Formula; Symmetry; experimental value; Functional; Shear modulus [GPa]; Young's modulus [GPa]
Sc2Te3; C2/m; -; r2SCAN+rVV10; 21; 53
Ti3Au4N2; P-3m1; -; PBEsol; 59; 160
lithium vanadium oxide Li3VO4; Pnma; -; r2SCAN+U; 34; 87
SnGe17As2; R3m; -; r2SCAN+rVV10; 44; 105
CoFe3N4; P-43m; -; r2SCAN; 55; 149
calcium cadmium hafnium oxide CaCdHf2O6; P2_1/m; -; r2SCAN; 94; 240
tantalum tungsten sulfide TaWS; P4/nmm; -; r2SCAN; 52; 127
In2ThSe3; C2/m; -; r2SCAN+rVV10; 15; 38
bismuth zirconium telluride BiZr9Te17; P3m1; -; r2SCAN; 15; 36
Mg2Nb2C; P-3m1; -; r2SCAN; 63; 156
Sr2Pa2O7; Fd-3m; -; r2SCAN+rVV10; 58; 148
platinum silver fluoride Pt6Ag9F2; P-31m; -; r2SCAN; 37; 103
CaSc7In8Te16; C2/m; -; r2SCAN+rVV10; 25; 61
In4SbSe3; I4/mmm; -; r2SCAN+rVV10; 26; 69
InSnSbTe; R3m; -; r2SCAN+rVV10; 22; 58
Ni16Ge15Bi; Pm; -; r2SCAN; 55; 147
intermetallic FePd; P4/nmm; -; r2SCAN; 50; 137
W2ReSi6; C2/m; -; r2SCAN; 181; 432
Ti4Pd20AgAu11In4; P2/m; -; r2SCAN; 45; 123
Rb2Y3BO4N2; R-3m; -; r2SCAN; 43; 112
AgIn(CO3)2; P6_3/m; -; r2SCAN+rVV10; 24; 67
calcium rhodium oxide CaRhO3; C2/m; -; r2SCAN; 44; 113
CsNaWOF6; Cmc2_1; -; r2SCAN; 17; 43
Au; P63/mmc; "Au (Fm-3m): shear modulus = 27 GPa; Au (phase not stated): Young's modulus = 79 GPa (polycrystal, bonding wire, >99.99% purity)"; r2SCAN+rVV10; 22; 64